First-principles data

formula  symmetry  case  functional  remark  result  experiment
monoclinic zirconia  P21/c  -  HSE06@PBE  -  calculated band-gap energy 5.58 eV  band gap = 5.5 eV
yttrium niobate  P2/c  (001)-oriented surface, 7.9 Å film  PBEsol  -  ionization potential 7.21 eV  -
GeO2  -  (001) film, about 11 Å thick  PBE0@PBE  -  ionization potential 9.94 eV  -
Sr2PH  P3m1  -  PET-OMAD-S (machine-learned potential)  -  mean atomic volume 28.8 Å³ per atom  -
AgCuAl3  P3m1  neutral copper antisite on the silver site (CuAg), 30-atom cell, from the pure elements  LDA  doubtful: it includes the strain energy of another functional's geometry  ΔEf -0.24 eV  -
Nb2W2S5Se3  P3m1  neutral sulfur monovacancy (VS) (site 5 of 5), 36-atom cell  LDA  -  mean density of states in a window of roughly ±0.4 eV centred on EF 0.411 states/eV per atom  -
BiSb3S2Te4  Cm  -  HSE03  -  calculated direct band gap 0.272 eV  -
Sn2PtS4Se2  P3m1  -  PBE+D3(BJ)  -  a 3.697 Å; unit-cell edge length c 16.52 Å  -
Ge5SSe2Te2  Cm  (010) surface, 6.0 Å film  optB88-vdW  doubtful: the cell's symmetry or starting geometry may have kept it from a lower structure  electron affinity 4.43 eV  -
ordered Sc0.5In0.5N  R-3m  substitutional magnesium impurity at the indium site (MgIn), under +1.6% of biaxial strain in the (0001) plane ({111} on the underlying cubic axes), 1 in 7  PBEsol  doubtful  total magnetic moment per cell 0.240 μ_B; highest spin moment of any atom 0.017 μ_B  -
orthorhombic GeS  Pnma  sheet, 1 layer  optB88-vdW  -  electron affinity 3.15 eV  GeS (Pnma): electron affinity = 4.11 eV (photoemission ionisation energy minus band gap)
ordered Zr0.5Ti0.5Si2  F222  -  RPBE  -  mean density of states in a window of roughly ±0.4 eV centred on EF 0.341 states/eV per atom  -
MgPb2  P-6m2  substitutional antimony impurity at the lead site (SbPb) (next to 6 Mg and 6 Pb), 1 in 16  r2SCAN  doubtful: it includes the strain energy of another functional's geometry  substitution energy E_sub 0.01 eV  -
CoNi2Si6  C2/m  neutral Si-on-Co antisite, 36-atom cell, from the pure elements  MACE-MPA-0 (machine-learned potential)  -  ΔEf 3.43 eV  -
Ga3Te2Se  -  two-dimensional crystal  LDA  doubtful  electron affinity 4.03 eV  -
SnSi2CGe2  Imm2  (100) surface, 3.8 Å film  PBEsol  -  E_surf 0.90 J/m^2  -
Na2ClF  P4/mmm  -  optB88-vdW  -  bulk modulus K 34 GPa  -
NiRu  R-3m  -  MACE-MPA-0 (machine-learned potential)  -  formation energy per atom 0.17 eV per atom  -
HfSSe  P3m1  substitutional antimony impurity at the sulfur site (SbS) (site 3 of 3), 1 in 12  PBE  doubtful  total magnetic moment per cell 0.000 μ_B; highest spin moment of any atom 0.000 μ_B  -
TiTaRuCo  P4mm  (110) surface, 8.6 Å film  PBEsol  -  WF 4.52 eV  -
wurtzite HgS  P63mc  (10-10) surface, 14.4 Å film  HSE06  -  electron affinity 5.14 eV  -
Co2Ni3Si10  C2/m  neutral Co vacancy, 45-atom cell, from the pure elements  r2SCAN  doubtful: it includes the strain energy of another functional's geometry  ΔEf 3.15 eV  -
HfCoNiSi2  I-4m2  substitutional copper impurity at the silicon site (CuSi), 1 in 10  r2SCAN+rVV10  doubtful  total magnetic moment per cell 4.796 μ_B  -
BeZn2S2Te  Imm2  -  LAK  -  calculated direct band gap 2.225 eV  -